First-principles data

Calculations on Ga2SSeTe (space group Cc) with PBEsol yield an electron effective mass of 0.57 m_e. Calculations on MgGeAsP (space group I212121) with PBEsol yield a hole mass (harmonic mean over directions) of 0.210 m_e, a shear modulus (Hill average) of 27.53 GPa, a Young's modulus (Hill average) of 72.02 GPa, a highest zone-centre vibration of the computed cell of 362.6 cm⁻¹, an energy of mixing from MgGeP2 and MgGeAs2 in the I-42d structure of 4.256 meV/atom and a Poisson's ratio (Hill average) of 0.308. With HSE06, we obtain for C6Ge5W (space group C222) (P = 12 GPa) a density of states within about 0.4 eV of the Fermi level of 0.263 states/eV per atom. With r²SCAN, we obtain for CuK5O2Te (space group P4/mmm) (remark: without LO-TO splitting) a highest zone-center phonon of 636 cm-1. With vdW-DF3-opt2, we obtain for Co2HfSi2 (space group I4/mmm) (shear strain of +2.4% between the [100] and [001] directions) a density of states within about 0.2 eV of the Fermi level of 0.539 states/eV per atom, an energy relative to the unstrained cell of 2.756 meV/atom and a shear stress of 2.799 GPa. Calculations on AgBHg2Se4 (space group I-4) with PBEsol yield a formation energy of -0.12 eV/atom. Calculations on MgPdNiIn (space group F-43m) with HSE06 yield an elastic constant C44 of 68.57 GPa and a Poisson's ratio (Hill average) of 0.371. With r²SCAN, we obtain for Co2Si2Zr (space group I4/mmm) a density of 6.634 g/cm³, a mean distance to the nearest neighbour of 2.356 Å, a lattice constant a of 3.719 Å, a lattice constant c of 9.600 Å and a mean distance from the Co site to its 4 nearest neighbours of 2.225 Å. Calculations on Ag2CaGa3 (space group P6/mmm) with HSE06 yield a density of states within about 0.2 eV of the Fermi level of 0.221 states/eV per atom. With LDA, we obtain for Ni3RhSi8 (space group Pm-3m) a computed band gap of 0.00 eV. Calculations on Al2YZn2 (space group I4/mmm) with PBEsol yield a resistivity times mean free path, ρλ (in the basal plane) of 15.93 10⁻¹⁶ Ω m², a resistivity times mean free path, ρλ (along c) of 24.77 10⁻¹⁶ Ω m², a Poisson's ratio (Hill average) of 0.242, a longitudinal speed of sound in a polycrystal of 5.666 km/s, a transverse speed of sound in a polycrystal of 3.307 km/s and an elastic Debye temperature of 417.9 K. Calculations on As2B4PSb (space group Pmm2) with ωB97X yield a computed band gap of 5.89 eV. Calculations on As2Ba2Mg (space group Cmc21) with PBEsol (remark: doubtful) yield a mean electronic relative permittivity of 9.652 and a long-wavelength refractive index (mean over directions) of 3.107. Calculations on CsNbCl6 (cesium hexachloroniobate(V)) (space group R-3) (P = 8 GPa) with HSE06 yield a lowest optical phonon at the zone centre (negative if imaginary) of 80.18 cm⁻¹. Calculations on WOBr3 (space group C2/m) (+2% uniaxial strain along [100]) with rVV10 yield a density of states within about 0.2 eV of the Fermi level of 0.976 states/eV per atom. Calculations on F6IRb (space group R-3) with PBEsol yield a formation energy of -2.02 eV/atom. Calculations on LaScTa2O8 (space group C2) (-1% biaxial strain in the (100) plane) with HSE06 yield a computed smallest direct gap of 5.440 eV. Calculations on Al3As3GaSb (space group R3m) with PBEsol (remark: without LO-TO splitting) yield a highest zone-center phonon of 361 cm-1. Calculations on AlNbO4 (aluminum niobate) (space group F-43m) with HSE06 yield a formation energy of -2.90 eV/atom. In experiments on SrZnO2 (Pnma), the band gap is 3.95 eV (nanostructure, optical absorption edge). Calculations on SrZnO2 (space group Pnma) with MS1 yield a computed band gap of 2.58 eV. With PBEsol, we obtain for GeSi5Sn4 (space group I-4m2) (P = 2 GPa) a volume of 25.0 Å³/atom. Experiment gives MgTe (P63mc) a volume of 32.42 Å³/atom (diffraction). With AM05, we obtain for wurtzite MgTe (space group P63mc) a volume of 33.8 Å³/atom. Experiment gives Al2CO (hexagonal, P63mc) a refractive index of 2.16 (at 589 nm, along c). With PBEsol, we obtain for Al2CO (space group R-3m) (remark: doubtful) a mean electronic relative permittivity of 6.073, a mean lattice thermal conductivity at 300 K of 15.11 W/(m K), a lattice thermal conductivity across the c axis at 300 K of 15.62 W/(m K), a lattice thermal conductivity along the c axis at 300 K of 14.09 W/(m K), a mean lattice thermal conductivity at 300 K with a single isotope of each element of 15.13 W/(m K) and a long-wavelength refractive index (mean over directions) of 2.464. With HSE06, we obtain for Li3AgSr4As4 (space group I-42m) a formation energy of -1.07 eV/atom.